r2SCAN, Reuss's bound at 300 K predicts that phosphorus oxynitride (I4̄3m, No. 217) has a r2SCAN-calculated K_Reuss at 300 K of 14.4 GPa. In experiments on PON (alloy, I-42d), the bulk modulus is 71 GPa (X-ray diffraction in a diamond anvil cell to 48 GPa).
DFT (PBEsol) gives Zr₈Ta₃SbO₂₆ (Pnc2, No. 30) a computed band gap of 2.8 eV.
DFT-LDA gives the (10-10) surface of Rb3Au3Zn4 (P-3m1) (remark: perhaps lowered by a distortion) a surface energy γ of 0.6 J/m2.
an optimally tuned hybrid with spin-orbit coupling gives HfSnO₄ (Cmmm, No. 65) a computed band gap of 4.9 eV.
r2SCAN meta-GGA gives the (0001) Sm₃O₄F surface (R3̄m, No. 166) a surface energy γ of 0.5 J/m2.
Boltzmann equation in PET-MAD, on a structure that the potential relaxed and DFT didn't predicts that CaHf2CoNiBi3 (P3m1) (temperature: 300) has a Tr(κL)/3 at 300 K (BTE, ML interatomic potential) of 4.17 W m-1 K-1, a MLIP-BTE lattice thermal conductivity κL in the best-conducting direction at 300 K of 4.86 W m-1 K-1, a smallest eigenvalue of κ_lat (ML potential, phonon BTE, T = 300 K) of 2.79 W m-1 K-1, a κL anisotropy (max/min) at 300 K from the phonon BTE with an ML potential of 1.74, a mean phonon thermal conductivity κph at 300 K for isotopically pure material (Boltzmann transport, machine-learned force field) of 4.20 W m-1 K-1 and a mean relative phonon linewidth at 300 K (BTE, machine-learning potential) of 0.90 %.
r2SCAN+rVV10 gives Ag₂NOF₇ (P1, No. 1) a shear modulus of elasticity of 12 GPa and a Young's modulus (Y) of 33 GPa.
r2SCAN meta-GGA gives RuCuAl₃ (P3m1, No. 156) a bulk modulus of 136 GPa.
r2SCAN meta-GGA predicts that Ni₂GaAl₂ (P3̄m1, No. 164) has a mean atomic volume of 13 Å³ per atom.
r2SCAN+U gives CrVF₄ (C2/m, No. 12) an E_form of -2.8 eV per atom.
HSEsol predicts that LiBiSe₂ (P4₁2₁2, No. 92) has an E_form of -0.8 eV per atom.
HSE06 hybrid DFT predicts that Ga2OF4 (P21/c) has a computed direct gap Eg^dir of 5.04 eV.
Boltzmann equation in r2SCAN+U, with As's mass set to 31 predicts that Ag₂Mg₂Fe(AsO₄)₃ (C2/c, No. 15) (temperature: 300, mass of: As, mass: 31.0) (remark: without scattering by spins) has an average lattice thermal conductivity at 300 K (BTE, r2SCAN+U) with the atomic mass of one element changed of 1.81 W m-1 K-1, a κL along the highest-κL direction with one element's mass modified (BTE, r²SCAN+U, 300 K) of 2.28 W m-1 K-1, a smallest principal value of the lattice thermal conductivity tensor at 300 K from the Boltzmann transport equation with r²SCAN+U and a modified mass for one element of 1.26 W m-1 K-1, a max/min anisotropy of κ_lat at 300 K from the r2SCAN+U phonon BTE with mass substitution on one element of 1.82, a r2SCAN+U BTE mean phonon thermal conductivity κph at 300 K with no isotope disorder and the mass of one element substituted of 1.82 W m-1 K-1 and a κL along a at 300 K (r2SCAN+U BTE, one element's mass changed) of 1.90 W m-1 K-1.
AMSET without the carriers' screening of phonons (r2SCAN's bands fitted to HSE06's, with spin-orbit coupling) predicts that Ba₂AuBi (Fm3̄m, No. 225) (temperature: 300, bands: hse06, carriers: holes, doping: 19) has a μp at 300 K from AMSET of 272 cm²/(V s), a second-best-axis μp at 300 K computed with AMSET of 272 cm²/(V s), a Fröhlich scattering fraction for holes in the impurity-free crystal at 300 K of 98 %, a polar optical phonon scattering rate of holes in the pure crystal at 300 K of 32.8 per ps, a μp from AMSET at 300 K and 10¹⁹ holes/cm³ of 217 cm²/(V s) and an electrical conductivity σ computed with AMSET for 10¹⁹ cm⁻³ hole doping at 300 K of 348 S/cm.
HSE06+D3 gives (SOF₃)(BF₄) (P3m1, No. 156) a computed direct gap Eg^dir of 7.00 eV, a calculated density of 1.67 g/cm³ and an energy relative to competing phases of 125 meV atom⁻¹.
r2SCAN meta-GGA gives silica (Cc, No. 9) a computed band gap of 6.3 eV. Experimentally, SiO2 (phase not stated) has a band gap of 9.0 eV (indirect).